Simulation summary

We ran HSE06 hybrid DFT on pyrochlore Nd2Pt2O7 and found that its V/N is 13 Å^3/atom. Measurements on it find a volume of 12.80 Å³/atom (diffraction). We ran rev-vdW-DF2 on elpasolite Cs2AgSbCl6 and found that its V/N is 30 Å^3/atom. Measurements on Cs2AgSbCl6 (Fm-3m) find a volume of 30.32 Å³/atom (213 K, diffraction). When Cu2MgSiSeS3 [Cm, monoclinic] is calculated with r2SCAN meta-GGA, the V/N is 19 Å^3/atom. We ran HSE06 hybrid DFT on gamma-TeO2 [P212121] and found that its V/N is 16 Å^3/atom. Experiment gives TeO2 (P212121) a volume of 15.23 Å³/atom (diffraction). When GaTa4Se8 [F-43m, cubic] is calculated with r2SCAN meta-GGA, the V/N is 22 Å^3/atom. In the lab, it shows a volume of 21.37 Å³/atom (293 K, diffraction). When Ru5Rh4 [I4/mmm, tetragonal] is calculated with r²SCAN+rVV10, the V/N is 13 Å^3/atom. When Al5As3Se2S [Pmm2, orthorhombic] is calculated with HSE06 hybrid DFT, the V/N is 24 Å^3/atom. When Y4Pd3Al16 [P4/mmm, tetragonal] is calculated with GGA-PBEsol, the V/N is 18 Å^3/atom.